Computed values

With SevenNet-l3i5 (machine-learned potential), we obtain for rhombohedral Bi₂KO₆Sc (space group R3) (R3 configuration, 100% heteroatomic pairs) an atomic volume of 15 Å³ per atom.

With PBEsol, we obtain for monoclinic Bi₂In₆PSb₃ (space group Cm) (uniaxial strain ε = +1% along [001]) an atomic volume of 34 Å³ per atom.

With r2SCAN, we obtain for FeHf2Si2 (space group P4/mbm) an atomic volume of 15 Å³ per atom.

With HSE06, we obtain for monoclinic AgAu₃In (space group C2/c) an atomic volume of 18 Å³ per atom.

Calculations on monoclinic AsIn₂P (space group Cm) with r2SCAN yield an atomic volume of 27 Å³ per atom.

Measurements on SnTa3 (Pm-3n) at ambient pressure find a volume of 18.36 Å³/atom (diffraction). With r2SCAN, we obtain for cubic SnTa₃ (space group Pm-3n) (P = 8 GPa) an atomic volume of 18 Å³ per atom.

Calculations on tetragonal Ge₂Ta₂W (space group P4/mbm) (+1.5% isotropic strain within the (001) plane) with LDA yield an atomic volume of 16 Å³ per atom.

Calculations on Cu2CdSiTe4 (space group C2) with PBEsol yield an atomic volume of 27 Å³ per atom.

Calculations on InB3N3P (space group Amm2) (at 6 GPa) with GFN1-xTB (tight binding) yield an atomic volume of 13 Å³ per atom.

Calculations on orthorhombic Br₄Fr₃K (space group Cmmm) (uniaxial strain ε = -1.5% along [010]) with PET-MAD-S 1.6 (machine-learned potential) (remark: doubtful: it relaxed to a cell whose proportions differ from the given one's by over 8%) yield an atomic volume of 47 Å³ per atom.

Calculations on monoclinic C₄Te₆ (space group P2₁/c) (P = 8 GPa) with SCAN+rVV10 yield an atomic volume of 21 Å³ per atom.

With PET-MAD-S 1.6 (machine-learned potential), we obtain for Cs2NiTeO6 (space group P-3m1) (at 16 GPa) an atomic volume of 14 Å³ per atom.